crystal & space group & lab value & theory & bulk modulus B [GPa] \\
\hline
cubic Pd3Cu & Pm-3m, no. 221 & - & MEAM (force field) & 185 \\
orthorhombic Cu2In3Ga3P4S4 & I222, no. 23 & - & PET-OMAD-S (machine-learned potential) & 73 \\
orthorhombic Pd6Au4MgAl & Amm2, no. 38 & - & PET-OMat-S (machine-learned potential) & 137 \\
tetragonal FeCoNi & P4/mmm, no. 123 & FeCoNi (alloy, Fm-3m): bulk modulus 177 GPa (from single-crystal sound velocities) & MACE-MPA-0 (machine-learned potential) & 178 \\
orthorhombic Ni2AgCu5 & Pmm2, no. 25 & - & GGA-PBEsol & 173 \\
hexagonal Ca3Ag3AsP2 & P-6, no. 174 & - & DFT-LDA & 83 \\
rhombohedral Al4Zr2TiO12 & R-3, no. 148 & - & SevenNet-l3i5 (machine-learned potential) & 209 \\
W3B2 & P4/mbm & - & GGA-PBEsol & 351 \\
hexagonal BaNi2Ge & P6_3/mmc, no. 194 & - & GGA-PBEsol & 76 \\
monoclinic TaPtSi & P2_1/m, no. 11 & - & HSE & 215 \\
Au9CuAg2 & Cmmm & - & r²SCAN & 143 \\
SnGe4S3Te2 & R3m & - & GGA-PBEsol & 46 \\